DFT results

Q: What does r²SCAN give for Al4O15Sr6Y2 (C2, No. 5)?
A: The V/N is 14.4 Å³ per atom.

Q: What does r²SCAN give for fingerite (Cu11O26V6)?
A: The V/N is 11.4 Å³ per atom.
As measured, Cu11O26V6 (P-1) has a volume of 11.49 Å³/atom (diffraction).

Q: What does r²SCAN+U give for CaNi7O12 (Im-3)?
A: The V/N is 9.2 Å³ per atom.

Q: What does r²SCAN+U give for Sr2FeTeO6 (P-1)?
A: The V/N is 12.8 Å³ per atom.

Q: What does r²SCAN give for Cu3O6Sc (Cmmm, No. 65)?
A: The V/N is 10.1 Å³ per atom.

Q: What does r²SCAN give for Tm(SeO3)F (P21/c)?
A: The V/N is 12.9 Å³ per atom.

Task: estimate the r²SCAN result for tetragonal O4PrV (I4_1/amd, No. 141).
Answer: V/N 14.8 Å³ per atom

Task: estimate the r²SCAN+U result for F6GaInNi (P312, No. 149).
Answer: V/N 15.7 Å³ per atom

Task: estimate the r²SCAN result for Mg2O6SbSc (R3, No. 146).
Answer: V/N 11.0 Å³ per atom

Task: estimate the r²SCAN result for In3TaO7 (P-1).
Answer: V/N 12.3 Å³ per atom

Q: What does r²SCAN+U+rVV10 give for CdI2-type NiO2?
A: The V/N is 9.6 Å³ per atom.

Q: What does r²SCAN give for NaLa2TaO6 (P21/c)?
A: The V/N is 13.9 Å³ per atom.

Q: What does r²SCAN+U give for KO8S2V (C2/m, No. 12)?
A: The V/N is 13.8 Å³ per atom.

Q: What does r²SCAN+rVV10 give for hexagonal Cl3La (P6_3/m, No. 176)?
A: The V/N is 26.3 Å³ per atom.

Q: What does r²SCAN give for Y2VO4(AsO4) (I-4m2)?
A: The V/N is 13.2 Å³ per atom.

Q: What does r²SCAN give for rammelsbergite (As2Ni) (Pnnm, No. 58)?
A: The V/N is 16.3 Å³ per atom.
In the lab, it shows a volume of 16.29 Å³/atom (diffraction).

Task: estimate the r²SCAN result for ThCuPO (P4/nmm).
Answer: V/N 15.7 Å³ per atom

Q: What does r²SCAN give for AlO3Rb3 (C2/m, No. 12)?
A: The V/N is 19.4 Å³ per atom.

Task: estimate the r²SCAN+U result for NiO6Pt3 (Cmmm, No. 65).
Answer: V/N 11.2 Å³ per atom

Q: What does r²SCAN+U give for F6MnTi (Fm-3m, No. 225)?
A: The V/N is 15.7 Å³ per atom.

Q: What does r²SCAN give for Al3F12NaRb2 (P2_1/m, No. 11)?
A: The V/N is 13.5 Å³ per atom.
As measured, it has a volume of 13.57 Å³/atom (diffraction).

Q: What does r²SCAN+rVV10 give for As2In2Sr (P6_3/mmc, No. 194)?
A: The V/N is 28.1 Å³ per atom.

Task: estimate the r²SCAN+rVV10 result for ScBr3 (R-3).
Answer: V/N 29.9 Å³ per atom

Q: What does r²SCAN give for B2Rh3Yb (P6/mmm, No. 191)?
A: The V/N is 13.0 Å³ per atom.

Q: What does r²SCAN+rVV10 give for double perovskite Cl6Cs2LiLu?
A: The V/N is 27.4 Å³ per atom.

Task: estimate the r²SCAN result for AgInS2 (R-3m).
Answer: V/N 19.9 Å³ per atom
Measurements on it find a volume of 19.76 Å³/atom (diffraction).

Q: What does r²SCAN give for Ag2AlGaO4 (P-3m1, No. 164)?
A: The V/N is 11.5 Å³ per atom.

Task: estimate the r²SCAN result for Al2BaS6Si (P1, No. 1).
Answer: V/N 23.1 Å³ per atom

Task: estimate the r²SCAN result for FeH6Sr2 (Fm-3m, No. 225).
Answer: V/N 11.3 Å³ per atom

Q: What does r²SCAN give for BiO6PdSb (P312, No. 149)?
A: The V/N is 13.2 Å³ per atom.

Q: What does r²SCAN give for Tl2SnO3 (Pnma)?
A: The V/N is 17.5 Å³ per atom.

Task: estimate the r²SCAN+U result for Ba3CoO5 (I4/mcm).
Answer: V/N 17.2 Å³ per atom